Compound, Space group, Theory, Volume [Å³/atom], measured
corundum-type indium sulfide, -, GGA-PBEsol, 22, volume 21.83 Å³/atom (diffraction)
In2NP, P-4m2, PET-OMAD-S (machine-learned potential), 20, -
CoRh, P-6m2, PET-OMat-S (machine-learned potential), 13, -
Sb3Se8, R-3, PET-OMAD-S (machine-learned potential), 25, -